Simulation summary

Sn4Fe4Lu3 [Immm, #71] | PBE | unit-cell parameter a: 4.497 angstrom | b-axis length: 7.044 angstrom | cell parameter along the c axis: 13.93 angstrom
NbLi2SbO6 [R3, #146], R3 ordered phase, 54% dissimilar pairs | LDA | unit-cell parameter a: 5.171 angstrom | cell parameter along the c axis: 14.44 angstrom | ρ_calc: 4.833 g/cm³ | mean nearest-neighbour (NN) spacing: 1.891 angstrom
ZnGaInO4 [R3m, #160], uniaxial [1-100] strain of +0.75% | PBE | unit-cell parameter a: 3.377 angstrom | cell parameter along the c axis: 26.09 angstrom | ρ_calc: 6.099 g/cm³ | mean nearest-neighbour (NN) spacing: 2.012 angstrom | smallest first-neighbour distance of zinc: 2.002 angstrom | maximum distance from Zn to its first-shell neighbors: 2.027 angstrom [observed: ZnGaInO4 (R-3m): density = 6.1 g/cm³ (single crystal, epitaxial film, X-ray reflectivity)]
Co7Fe [Fmmm, #69], (010) biaxial strain, ε = -1% | PBE | unit-cell parameter a: 4.944 angstrom | b-axis length: 7.145 angstrom | cell parameter along the c axis: 9.909 angstrom | ρ_calc: 8.889 g/cm³ | mean nearest-neighbour (NN) spacing: 2.453 angstrom | smallest first-neighbour distance of iron: 2.472 angstrom
kesterite-type SnZnCu2Se4, (001) biaxial strain, ε = +1.2% | PBEsol | unit-cell parameter a: 5.734 angstrom | cell parameter along the c axis: 11.15 angstrom | ρ_calc: 5.680 g/cm³ | mean nearest-neighbour (NN) spacing: 2.430 angstrom | smallest first-neighbour distance of tin: 2.594 angstrom | maximum distance from Sn to its first-shell neighbors: 2.594 angstrom [observed: unstrained SnZnCu2Se4 (I-4): a = 5.688, c = 11.338 Å (XRD); unstrained SnZnCu2Se4 (tetragonal, I-4): density = 5.68 g/cm³]
cubic GaN, at a pressure of 4.5 GPa | PBE | unit-cell parameter a: 4.512 angstrom | ρ_calc: 6.056 g/cm³ | mean nearest-neighbour (NN) spacing: 1.954 angstrom | smallest first-neighbour distance of gallium: 1.954 angstrom | maximum distance from Ga to its first-shell neighbors: 1.954 angstrom | dilatation ΔV/V: -2.464 % [observed: GaN (F-43m) at ambient pressure: a = 4.49 Å; GaN (zincblende, F-43m) at ambient pressure: density = 6.095 g/cm³]
Sn5Mn5Hf4Er [R3m, #160] | PBE | unit-cell parameter a: 4.495 angstrom | cell parameter along the c axis: 55.39 angstrom
SnSiO4 [R-3m, #166], at a pressure of 8 GPa | PBE | unit-cell parameter a: 5.404 angstrom | cell parameter along the c axis: 29.55 angstrom | ρ_calc: 2.811 g/cm³ | mean nearest-neighbour (NN) spacing: 1.708 angstrom | mean bond length between the Sn site and its 4 nearest neighbours: 1.857 angstrom
Sb2Se2Te, sheet | PBE | unit-cell parameter a: 4.140 angstrom | mean nearest-neighbour (NN) spacing: 2.926 angstrom | thickness d from the bottommost to the topmost atom: 6.994 angstrom | smallest first-neighbour distance of tellurium: 2.983 angstrom | maximum distance from Te to its first-shell neighbors: 2.983 angstrom
TiNaSSe [Pmm2, #25] | LDA | unit-cell parameter a: 3.876 angstrom | b-axis length: 3.921 angstrom | cell parameter along the c axis: 6.494 angstrom | ρ_calc: 3.061 g/cm³ | mean nearest-neighbour (NN) spacing: 2.425 angstrom | smallest first-neighbour distance of sodium: 2.677 angstrom
SrCo2ZrO6 [P4/mmm] | PBEsol | unit-cell parameter a: 3.646 angstrom | cell parameter along the c axis: 7.533 angstrom | ρ_calc: 6.511 g/cm³ | mean nearest-neighbour (NN) spacing: 1.986 angstrom | smallest first-neighbour distance of oxygen: 1.855 angstrom | maximum distance from O to its first-shell neighbors: 1.887 angstrom
SnO2, sheet | r2SCAN | unit-cell parameter a: 3.196 angstrom | mean nearest-neighbour (NN) spacing: 2.096 angstrom | thickness d from the bottommost to the topmost atom: 1.988 angstrom
In4GaP3Sb2 [R3m] | PBEsol | unit-cell parameter a: 4.271 angstrom | cell parameter along the c axis: 52.87 angstrom | ρ_calc: 5.162 g/cm³ | mean nearest-neighbour (NN) spacing: 2.576 angstrom | smallest first-neighbour distance of antimony: 2.644 angstrom | maximum distance from Sb to its first-shell neighbors: 2.811 angstrom
orthorhombic As, at a pressure of 2 GPa | PBE+D3(BJ) | unit-cell parameter a: 3.746 angstrom | b-axis length: 10.64 angstrom | cell parameter along the c axis: 4.141 angstrom | ρ_calc: 6.033 g/cm³ | mean nearest-neighbour (NN) spacing: 2.482 angstrom | mean bond length between the As site and its 5 nearest neighbours: 2.741 angstrom [observed: As (arsenolamprite (orthorhombic, black phosphorus type), Cmce) at ambient pressure: density = 5.577 g/cm³ (calculated from X-ray cell, natural mineral); As (orthorhombic black-phosphorus type, Cmce): a = 3.64, b = 11.09, c = 4.46 Å (X-ray diffraction, on the paper's own axes)]
V2TiWO8 [P2/m, #10], uniaxial [001] strain of -1.5% | PBE | unit-cell parameter a: 4.734 angstrom | b-axis length: 2.912 angstrom | cell parameter along the c axis: 9.241 angstrom | ρ_calc: 6.017 g/cm³ | mean nearest-neighbour (NN) spacing: 1.938 angstrom | smallest first-neighbour distance of tungsten: 1.925 angstrom
GeSc2Se2Te2 [Imm2, #44] | PBE | unit-cell parameter a: 5.702 angstrom | b-axis length: 5.786 angstrom | cell parameter along the c axis: 11.35 angstrom | ρ_calc: 5.104 g/cm³ | mean nearest-neighbour (NN) spacing: 2.729 angstrom | smallest first-neighbour distance of selenium: 2.663 angstrom